Computed values

BiTh₂N₂ [I4/mmm] (under 2 GPa pressure) was studied in r²SCAN (remark: without LO-TO splitting), where its ω_max(Γ) equals 557 1/cm.
Within RPBE, GaCsOSe [Pmm2] (under 1.5 GPa pressure) is found to have a density of states within about 0.2 eV of the Fermi energy of 0.160 states/eV per atom and an avg. Fermi velocity vF of 3.293 10⁵ m/s.
In the lab, GeO2 (P42/mnm) shows a volume of 9.21 Å³/atom (diffraction). Within GGA-PBE, rutile germania [P4₂/mnm] (starting from the rutile prototype) is found to have an average volume per atom of 9.6 Å^3/atom.
In experiments on ZnO (P63mc), the volume is 11.90 Å³/atom (298 K, diffraction). ZnO (zinc(II) oxide) [P4₂/mnm] was studied in GGA-PBE, where its average volume per atom equals 13.0 Å^3/atom.
Experiment gives CdS (P63mc) a bulk modulus of 64.3 GPa. Within PET-OMat-S (machine-learned potential), zinc-blende cadmium sulphide is found to have a K0 of 54 GPa.
Within rSCAN, RuNi [P4/mmm] is found to have a density of states within about 0.2 eV of the Fermi energy of 1.230 states/eV per atom and an avg. Fermi velocity vF of 4.099 10⁵ m/s.
Mg₂Co₃Fe₃C₂ [P4mm] was studied in BLYP, where its magnetic moment per atom equals 0.51 μ_B/atom.
NiAg [P3m1] was studied in MACE-MPA-0 (machine-learned potential), where its Hill-averaged shear modulus GH equals 39.68 GPa, its modulus of elasticity (Hill average) equals 106.7 GPa, its C11 equals 189.0 GPa, its C12 equals 103.5 GPa, its C13 equals 66.62 GPa and its C33 equals 185.2 GPa.
Within GGA-PBE, ZrRbCsCl₆ [F4̄3m] (-0.8% uniaxial strain parallel to [110]) (remark: doubtful) is found to have a mh* (harmonic average over directions) of 2.148 m_0.
ordered Ge₀.₅Si₂.₅N₄ [Pm] (under biaxial strain of -1.6% in the (001) plane) was studied in PET-OMat-S (machine-learned potential), where its strain energy equals 7.690 meV atom⁻¹ and its mean in-plane stress σ∥ (positive = tensile) equals -7.155 GPa.
ordered Cd₀.₂Zn₀.₈S₀.₈Te₀.₁Se₀.₁ [Pm] (+1.5% strain along [100], no Poisson relaxation) was studied in GGA-PBEsol, where its average distance from each atom to its closest neighbor equals 2.367 angstrom, its d_min(S–first shell) equals 2.306 angstrom and its longest S–neighbour distance in the first coordination sphere equals 2.530 angstrom.
Ge₂BiSbSe₅ [R3m] was studied in rVV10, where its average volume per atom equals 27.6 Å^3/atom.